First-principles data

When SnSi3 (P3m1) is calculated with r²SCANh, the calculated smallest valence-to-conduction band gap at the same k-point is 0.814 eV.

We ran r2SCAN on PtNi2Si2 (P4/mbm) and found that its volume per atom is 12 Å3/atom.

We ran PBEsol on monoclinic Pb₃MgSeSTe₂ (No. 6) and found that its volume per atom is 30 Å3/atom.

We ran HSE03 on Ni2Ga2Sn (P-3m1) (-4.5% biaxial strain in the (0001) plane) (remark: without LO-TO splitting) and found that its maximum zone-center phonon frequency (no LO-TO splitting) is 255 1/cm.

We ran PBEsol on ScZr4In (Cmmm) and found that its density of states N(E) averaged over approximately E$_F$ ± 0.2 eV is 1.185 states/eV per atom, its Voigt–Reuss–Hill shear modulus is 32.66 GPa, its Hill-averaged Young's modulus is 87.19 GPa, its ν$_H$ is 0.335, its longitudinal acoustic velocity (polycrystalline average) is 4.465 km s⁻¹ and its isotropic aggregate V$_S$ is 2.225 km s⁻¹.

When t-Se is calculated with LDA (remark: doubtful: it relaxed to a cell whose proportions differ from the given one's by over 8%), the volume per atom is 23 Å3/atom. Measurements on it find a volume of 27.26 Å³/atom (diffraction).

When intermetallic LaCuAl$_5$ (P4/mmm) is calculated with PET-OMAD-S (machine-learned potential), the lowest Γ-point phonon frequency excluding acoustic modes (imaginary reported as negative) is 93.66 1/cm.

We ran evGW0@r²SCAN on Sn2HfSiO6 (R3) (-1% biaxial strain in the (0001) plane) and found that its calculated smallest valence-to-conduction band gap at the same k-point is 4.840 eV.

We ran revTPSS on Ge$_3$Si (R3m) and found that its calculated energy band gap is 0.4 eV.

We ran PBEsol on Sr3Be3Sb2AsH3 (R3) and found that its volume per atom is 18 Å3/atom.

We ran PBEsol on Ta$_2$Se$_3$ (tantalum selenide) (P2$_1$/m) (under biaxial strain of -2% in the (010) plane) (remark: without LO-TO splitting) and found that its maximum zone-center phonon frequency (no LO-TO splitting) is 289 1/cm.

When Mg$_4$STe$_3$ (Cm) is calculated with PET-OMat-S (machine-learned potential) (remark: without LO-TO splitting), the maximum zone-center phonon frequency (no LO-TO splitting) is 317 1/cm.